Q: What does PET-OMAD-S (machine-learned potential) give for Mg$_{2}$SrAs$_{2}$ (P$\bar{3}$m1) (ε_[0001] = +3%, uniaxial)?
A: The κ$_{l}$,avg (300 K) is 5.461 W/m·K, the basal-plane (⊥ c) lattice thermal conductivity at T = 300 K is 5.519 W/m·K, the lattice thermal conductivity in the c direction at 300 K is 5.346 W/m·K and the direction-averaged lattice contribution to the thermal conductivity at 300 K with every element isotopically pure is 5.516 W/m·K.

Task: estimate the HSE06 result for CuCaF$_{6}$ (R$\bar{3}$) (biaxial ε$_{∥}$ = -1.6%, (0001) plane) (remark: doubtful: the run may have ended in a false, metastable or unconverged electronic or spin state).
Answer: calculated E$_{g}$ 0.00 eV

Q: What does HSE06 give for Cd$_{5}$S$_{3}$Te$_{2}$ (I$\bar{4}$m2) (ε_[001] = -0.75%, uniaxial)?
A: The calculated E$_{g}$ is 1.35 eV.
Experiment gives CdS0.6Te0.4 (alloy) an optical gap of 1.54 eV (film, direct allowed transition, Tauc plot).

Q: What does DSH give for zinc-blende ZnSe (F-43m) (+3% uniaxial strain along [111], other dimensions held)?
A: The calculated direct band gap is 2.606 eV.
In the lab, unstrained ZnSe (F-43m) shows a band gap of 2.58 eV (298 K, direct).

Task: estimate the PBEsol result for Mg2CoZn2Ag (C2/m) (remark: without LO-TO splitting).
Answer: top zone-centre optical mode 306 cm-1

Task: estimate the HSE06 result for Zr$_{2}$Hf$_{2}$CN$_{3}$ (P$\bar{3}$m1).
Answer: elastic stiffness coefficient c$_{33}$ 599.4 GPa, elastic stiffness coefficient c$_{44}$ 123.0 GPa, polycrystalline Poisson's ratio ν (Hill average) 0.236, longitudinal sound speed in the polycrystalline material 6.859 km/s, transverse sound velocity v$_{t}$ of the polycrystalline aggregate 4.030 km/s and Θ$_{D}$ (elastic) 581.4 K

Q: What does r2SCAN give for CuCsSe (Cmcm) (ε_[100] = -1.2%, uniaxial)?
A: The calculated E$_{g}$ is 1.82 eV.

Q: What does MS2 give for CuTi$_{3}$N (P6$_{3}$/mmc)?
A: The electronic density of states near the Fermi level (within about 0.2 eV) is 0.693 states/eV per atom.

Task: estimate the CAM-B3LYP result for TiMg$_{2}$O$_{4}$ (P$\bar{3}$m1) (remark: without LO-TO splitting).
Answer: top zone-centre optical mode 802 cm-1
Experimentally, TiMg2O4 (alloy, Fd-3m) has a highest zone-centre phonon of 728 cm⁻¹ (Raman spectroscopy).

Task: estimate the r²SCAN+D3(BJ) result for Pt$_{4}$S$_{2}$Se$_{5}$Te (P3m1) (biaxial ε$_{∥}$ = +1.5%, (0001) plane).
Answer: calculated E$_{g}$ 0.00 eV

Task: estimate the LC-ωPBE result for Zn$_{3}$MgS$_{4}$ (C2/m).
Answer: volume 16.1 Å^3/atom

Q: What does r2SCAN give for CuTi$_{2}$ (P2$_{1}$/m)?
A: The formation energy from the elements is -0.05 eV atom⁻¹.
Experimentally, CuTi2 (I4/mmm) has a formation enthalpy of -24.6 kJ/mol (calorimetry).

Task: estimate the rMS-RPBEl result for SrPtO3 (P6322) (remark: doubtful).
Answer: effective mass of electrons 1.69 m₀

Task: estimate the PBEsol result for Zn$_{2}$OS (I$\bar{4}$2d).
Answer: effective mass of electrons 0.15 m₀

Task: estimate the r2SCAN result for InMnNO (Pmc2$_{1}$) (using the MgInNO cell parameters).
Answer: net magnetization 1.23 μB/atom

Q: What does r2SCAN give for Sr6Se3TeS2 (C2/m) (on the lattice of Ba6Se3TeS2) (remark: without LO-TO splitting)?
A: The top zone-centre optical mode is 167 cm-1.

Task: estimate the PBEsol result for Ru$_{5}$CoTa$_{2}$ (I4/mmm).
Answer: longitudinal sound speed in the polycrystalline material 5.904 km/s, transverse sound velocity v$_{t}$ of the polycrystalline aggregate 3.156 km/s and Θ$_{D}$ (elastic) 436.3 K

Task: estimate the HSE06 result for TaLaBa$_{2}$O$_{6}$ (C2/m) (pressurized to 5 GPa).
Answer: lowest q = 0 optical phonon frequency ν$_{opt}$ (minus sign if imaginary) 70.29 cm-1

Q: What does PBEsol give for CsNa2BN2 (I4/mmm)?
A: The hole conductivity effective mass (directional harmonic mean) is 2.828 m₀, the arithmetic mean of the Voigt and Reuss shear moduli is 21.12 GPa, the Young's modulus E in the Hill approximation is 54.60 GPa, the elastic stiffness coefficient c$_{11}$ is 74.89 GPa and the elastic stiffness coefficient c$_{12}$ is 30.52 GPa.

Q: What does PBEsol give for TaVC (P31m)?
A: The lowest q = 0 optical phonon frequency ν$_{opt}$ (minus sign if imaginary) is 128.6 cm-1, the phonon-limited basal-plane resistivity at 300 K is 36.64 uOhm cm, the phonon-limited resistivity along the c axis at 300 K is 27.93 uOhm cm, the λ$_{ep}$ is 0.255 and the electronic mean free path at T = 300 K is 6.056 nm.

Task: estimate the r²SCAN+D3(BJ) result for 1T-SnS$_{2}$ (ε_[1$\bar{1}$00] = -1%, uniaxial).
Answer: mean lateral strain ε$_{lat}$ 0.278 %

Q: What does PET-MAD-S 1.6 (machine-learned potential) give for Al$_{2}$GaInSb$_{4}$ (I$\bar{4}$) (remark: without LO-TO splitting)?
A: The top zone-centre optical mode is 315 cm-1.

Task: estimate the PET-MAD-S 1.6+D3(BJ) (machine-learned potential) result for K$_{4}$FrBr$_{5}$ (Immm) (ε_[010] = +1.2%, uniaxial).
Answer: strain energy E$_{s}$ 0.644 meV/atom and uniaxial stress σ (positive in tension) 0.416 GPa

Q: What does PBEsol give for HfLu$_{2}$MgO$_{6}$ (R$\bar{3}$)?
A: The arithmetic mean of the Voigt and Reuss shear moduli is 70.08 GPa, the Young's modulus E in the Hill approximation is 174.5 GPa, the elastic stiffness coefficient c$_{11}$ is 325.6 GPa, the elastic stiffness coefficient c$_{12}$ is 118.3 GPa and the elastic stiffness coefficient c$_{13}$ is 39.61 GPa.